Computed values

Task: estimate the SevenNet-l3i5 (machine-learned potential) result for cubic hafnium niobium fluoride (HfNbF6) (space group Fm-3m).
Answer: lowest optical phonon at the zone centre (negative if imaginary) 35.44 cm⁻¹

Task: estimate the PBEsol result for trigonal strontium bismuth sulfide (SrBi2S6) (space group P-31m).
Answer: lowest optical phonon at the zone centre (negative if imaginary) -25.75 cm⁻¹

Q: What does PBEsol give for hexagonal-diamond Ge (space group P63/mmc)?
A: The lowest optical phonon at the zone centre (negative if imaginary) is 50.29 cm⁻¹.

Q: What does SevenNet-0+D3(BJ) (machine-learned potential) give for monoclinic CaAgI2Br (space group C2)?
A: The volume is 33 Å³ per atom.

Q: What does r2SCAN give for 2-MnP4 (+1% biaxial strain in the (010) plane) (remark: without LO-TO splitting)?
A: The highest zone-center phonon is 520 cm⁻¹.

Task: estimate the r2SCAN result for Ag3NbSeTe3 (space group R3m) (on the lattice of K3NbSeTe3) (remark: without LO-TO splitting).
Answer: highest zone-center phonon 362 cm⁻¹

Task: estimate the SevenNet-0 (machine-learned potential) result for orthorhombic Mg2CdNi3Zn2 intermetallic (space group Immm) (remark: without LO-TO splitting).
Answer: highest zone-center phonon 291 cm⁻¹

Task: estimate the PBEsol+D3 result for orthorhombic ordered NaIn0.5Ga0.5H2 (space group Amm2) (+2.4% uniaxial strain along [001], other dimensions held).
Answer: energy relative to the unstrained cell 1.073 meV/atom and uniaxial stress, positive in tension 0.906 GPa

Q: What does HSE06 give for orthorhombic Ag2ZnSn intermetallic (space group Cmmm) (remark: doubtful: it relaxed to a cell whose proportions differ from the given one's by over 8%)?
A: The density of states within about 0.2 eV of the Fermi level is 0.226 states/eV per atom and the mean Fermi velocity is 11.84 10⁵ m/s.

Task: estimate the PBEsol result for orthorhombic ordered Sn0.5Ge0.5O2 (space group Cmmm).
Answer: formation energy -1.7 eV per atom

Task: estimate the MACE-MPA-0 (machine-learned potential) result for tetragonal Gd3NiAg2 intermetallic (space group P4/mmm) (remark: without LO-TO splitting).
Answer: highest zone-center phonon 112 cm⁻¹

Task: estimate the SevenNet-0 (machine-learned potential) result for tetragonal Cd2AsI (space group I-42d) (at 3 GPa) (remark: without LO-TO splitting).
Answer: highest zone-center phonon 235 cm⁻¹

Q: What does PBEsol give for FrCsPb2F6 (space group Fm-3m) (-2.4% biaxial strain in the (111) plane)?
A: The volume is 22 Å³ per atom.

Task: estimate the r2SCAN result for rhombohedral rubidium potassium lanthanum bromide (RbK2LaBr6) (space group R3) (+0.5% biaxial strain in the (0001) plane).
Answer: lattice constant a 8.258 Å, lattice constant c 21.27 Å, density 3.100 g/cm³, mean distance to the nearest neighbour 3.066 Å, shortest distance from Rb to its first shell of neighbours 3.364 Å and longest distance from Rb to its first shell of neighbours 3.503 Å

Q: What does PET-OMat-S (machine-learned potential) give for NbZr2C (space group Cmcm) (+3% biaxial strain in the (010) plane, other dimensions held) (remark: without LO-TO splitting)?
A: The highest zone-center phonon is 429 cm⁻¹.

Measurements on Sr2Nb2O7 ((110) layered perovskite, Cmc21) find a band gap of 4.1 eV.
Q: What does HSE06 give for monoclinic strontium niobium oxide (Sr2Nb2O7) (space group C2/m)?
A: The calculated smallest direct gap is 5.821 eV.

Task: estimate the HSE06 result for beta-MoNi4.
Answer: formation energy 0.1 eV per atom

Task: estimate the MGGAC result for monoclinic CSe2 (space group C2/c).
Answer: calculated band gap 2.4 eV

Experimentally, unstrained NiMoO4 (C2/m) has an ordered moment of 1.62 μB (for Ni, 1.5 K, neutron powder diffraction).
Q: What does r2SCAN give for wolframite-type NiMoO4 (-1% biaxial strain in the (010) plane) (remark: not the ground state)?
A: The largest spin moment on one atom is 1.642 μB, the energy relative to the unstrained cell is 1.905 meV/atom and the mean in-plane stress, positive in tension is -2.945 GPa.

Q: What does BEEF-vdW give for tetragonal CsSrH2F (space group P4/mmm) (at 0.5 GPa)?
A: The lowest optical phonon at the zone centre (negative if imaginary) is 60.22 cm⁻¹.

Task: estimate the r2SCAN result for tetragonal BaMgAg intermetallic (space group P4/nmm).
Answer: density of states within about 0.2 eV of the Fermi level 0.793 states/eV per atom

Q: What does PET-OMat-S (machine-learned potential) give for trigonal Ga2B4As3Sb3 (space group P3m1) (-1% biaxial strain in the (0001) plane)?
A: The energy relative to the unstrained cell is 2.385 meV/atom and the mean in-plane stress, positive in tension is -2.011 GPa.

Q: What does r2SCAN give for tetragonal indium telluride (In2Te5) (space group I4/m) (-4.5% biaxial strain in the (001) plane)?
A: The lattice constant a is 7.883 Å, the lattice constant c is 7.529 Å, the density is 6.159 g/cm³, the mean distance to the nearest neighbour is 2.855 Å, the shortest distance from In to its first shell of neighbours is 2.828 Å and the longest distance from In to its first shell of neighbours is 2.828 Å.

Task: estimate the rSCAN result for hexagonal Ru6GeSi2 (space group P-6).
Answer: volume 14 Å³ per atom